- Ir5Sc4Y (P4/mmm, No. 123), +1.6% (001) biaxial strain: DFT (r2SCAN) (remark: doubtful: the k-mesh, or the interpolation on it, may be too coarse) a-axis lattice constant 3.229 Å, cell parameter along the c axis 16.88 Å, shortest Y nearest-neighbour distance 2.983 Å, longest Y–neighbour distance in the first coordination sphere 3.502 Å, εzz (z normal to the (001) plane) -1.163 %
- B7Bi3As2Sb2 (R3m, No. 160): DFT (r2SCAN) a-axis lattice constant 3.699 Å, cell parameter along the c axis 63.46 Å, mass density 7.260 g/cm³, mean nearest-neighbour distance 2.209 Å
- Ga2NbZr3C2 (P3m1, No. 156): DFT (r2SCAN) a-axis lattice constant 3.280 Å, cell parameter along the c axis 13.99 Å, mass density 6.754 g/cm³, mean nearest-neighbour distance 2.427 Å
- SbAs3Te6 (P21/m), +1.2% biaxial strain in the (001) plane: hybrid DFT (HSE06) a-axis lattice constant 12.02 Å, unit-cell edge length b 4.121 Å, cell parameter along the c axis 13.60 Å, mass density 5.703 g/cm³, mean nearest-neighbour distance 2.717 Å, shortest Te nearest-neighbour distance 2.598 Å
- Ni6PdPtSi4 (Pm, No. 6): DFT (r2SCAN) a-axis lattice constant 5.353 Å, unit-cell edge length b 3.717 Å, cell parameter along the c axis 7.084 Å, mass density 9.026 g/cm³, mean nearest-neighbour distance 2.286 Å, conventional unit-cell parameter β 90.48 deg
- La8Sb3As2S3 (C2/m, No. 12), uniaxial strain ∥ [001]: -1%: DFT (r2SCAN) a-axis lattice constant 15.21 Å, unit-cell edge length b 8.878 Å, cell parameter along the c axis 8.730 Å, mass density 5.907 g/cm³, mean nearest-neighbour distance 3.087 Å, shortest La nearest-neighbour distance 3.039 Å
- layered perovskite VSr2O4, +0.75% (001) biaxial strain: DFT (r2SCAN) a-axis lattice constant 3.827 Å, cell parameter along the c axis 12.66 Å, mass density 5.200 g/cm³, mean nearest-neighbour distance 2.101 Å, shortest Sr nearest-neighbour distance 2.490 Å, longest Sr–neighbour distance in the first coordination sphere 2.710 Å; vs measured: unstrained VSr2O4 (I4/mmm): a = 3.827, c = 12.548 Å (powder, 20 K, high-resolution synchrotron XRD)
- AlNi12Si3 (P4/mmm, No. 123): DFT (r2SCAN) a-axis lattice constant 3.478 Å, cell parameter along the c axis 13.92 Å, mass density 8.040 g/cm³, mean nearest-neighbour distance 2.435 Å, shortest Al nearest-neighbour distance 2.460 Å, longest Al–neighbour distance in the first coordination sphere 2.506 Å
- Ca3SiO (Imma, No. 74), uniaxial strain ∥ [010]: +0.5%: hybrid DFT (HSE06) a-axis lattice constant 6.649 Å, unit-cell edge length b 9.460 Å, cell parameter along the c axis 6.671 Å, mass density 2.601 g/cm³, mean nearest-neighbour distance 2.512 Å, shortest Si nearest-neighbour distance 3.098 Å; vs measured: Ca3SiO (Imma): a = 6.67, b = 9.43, c = 6.67 Å (powder X-ray diffraction, on the paper's own axes)
- CuFeBa2O4 (C2/m, No. 12), at 4.5 gigapascals: DFT (r2SCAN) a-axis lattice constant 15.85 Å, unit-cell edge length b 3.771 Å, cell parameter along the c axis 8.738 Å, mass density 5.825 g/cm³, mean nearest-neighbour distance 2.005 Å, ⟨d⟩ from the Ba site to its 7 NNs 2.768 Å
- TaLaCa2O6 (R-3, No. 148): hybrid DFT (HSE06) a-axis lattice constant 5.919 Å, cell parameter along the c axis 14.27 Å, mass density 5.706 g/cm³, mean nearest-neighbour distance 2.104 Å
- PtTiTe4 (P2/m, No. 10), at 2 gigapascals: r²SCAN+D3(BJ) a-axis lattice constant 5.841 Å, unit-cell edge length b 3.915 Å, cell parameter along the c axis 6.708 Å, mass density 8.157 g/cm³, mean nearest-neighbour distance 2.708 Å, shortest Ti nearest-neighbour distance 2.727 Å